Calculated properties

| Crystal | Symmetry | Case | Theory | Remark | Result | experimental value |
|---|---|---|---|---|---|---|
| As2O3 | R3m | -3% uniaxial strain along [1-100], other dimensions held | GLLB-SC | - | conduction-band effective mass 1.73 m_e | - |
| Nb15In | Pm-3m | +3% shear strain between [001] and [110] | PET-OMat-S (machine-learned potential) | - | strain energy 0.465 meV per atom; shearing stress (τ) 0.329 GPa | - |
| V5S4 | I4/m | +0.5% uniaxial strain along [001] | PBEsol+DMFT | - | largest screened d-shell local moment in the paramagnetic phase 0.249 μ_B; largest instantaneous d-shell magnetic moment 1.860 μ_B; quasiparticle mass enhancement factor m*/mb 1.320 | - |
| wurtzite CdO | P63mc | B4-type starting model | SevenNet-l3i5 (machine-learned potential) | - | B0 99 GPa | CdO (Fm-3m): bulk modulus = 147 GPa (powder, high-pressure X-ray diffraction) |
| Pt2Al3 | P-3m1 | uniaxially strained by +1.2% along [0001] | HSE | - | theoretical band gap 0.00 eV | - |
| C6H8I4Hg2N2 | P-1 | at 8 GPa | rVV10 | - | average volume per atom 13.5 Å³ per atom | - |
| NiAgGa4 | P4/mmm | - | SevenNet-l3i5 (machine-learned potential) | doubtful: it relaxed to a cell whose proportions differ from the given one's by over 8%; without LO-TO splitting | ω_max(Γ) 236 cm⁻¹ | - |
| ordered HfSi0.5Ge0.5O4 | I-4m2 | - | ωB97X | - | theoretical smallest direct gap 12.22 eV; median of the optical transition energies 17.66 eV | - |